Simulation summary

We ran DFT (PBE) on ZnMg$_{2}$O$_{3}$ [I4/mmm, tetragonal] (-0.75% biaxial strain parallel to (001)) and found that its calculated band gap is 2.3 eV.
When AgYTe$_{2}$ [P$\bar{4}$2$_{1}$m, tetragonal] is calculated with PBE0@PBE (remark: doubtful: the k-points may have missed a band edge, or a crossing of bands), the calculated band gap is 2.3 eV.
When rock-salt ZrN [Fm-3m] (at 2 GPa) is calculated with DFT (PBE), the calculated band gap is 0.0 eV. Experimentally, ZrN (NaCl type, Fm-3m) at ambient pressure has a band gap of 0 eV (a metal, no gap).
We ran HSE03 on GaScO$_{3}$ [Pnma, orthorhombic] and found that its calculated band gap is 5.9 eV.
We ran DFT (LDA) on beta-Si$_{3}$N$_{4}$ (starting from the P63/m structure) and found that its calculated band gap is 4.0 eV. Measurements on Si3N4 (amorphous) find a band gap of 5.0 eV (approximate value).
We ran DFT (r2SCAN) on InAgTe$_{2}$ [R3m, rhombohedral] and found that its calculated band gap is 0.0 eV. When InAgTe2 (I-42d) is measured, the band gap is 1.0 eV (bulk).
When beta-GaS [P6$_{3}$/mmc, hexagonal] is calculated with DFT (PBE), the calculated band gap is 1.5 eV. Measurements on it find a band gap of 2.5 eV.
When Sr6SiGeO2 [Pmma] (+2.4% biaxial strain in the (001) plane) is calculated with HSE03, the calculated band gap is 0.5 eV.
When ZrCl$_{4}$ [P2/c, monoclinic] (+2.4% [100] uniaxial strain, lateral dimensions fixed) is calculated with HSE06@PBE, the calculated band gap is 5.2 eV.
When 1T-HfS2 [P-3m1] (-1% biaxial strain in the (0001) plane) is calculated with GW (G0W0 from PBE), the calculated band gap is 1.8 eV. Experimentally, unstrained HfS2 (P-3m1) has a band gap of 1.9 eV.
We ran r2SCAN+rVV10 on monoclinic HfO2 [P21/c] (+1.2% biaxial strain in the (001) plane) and found that its calculated band gap is 4.5 eV. In experiments on unstrained HfO2 (P21/c), the band gap is 5.9 eV.
We ran DFT (r2SCAN) on NbHf$_{2}$Y [Pmm2, orthorhombic] and found that its calculated band gap is 0.0 eV.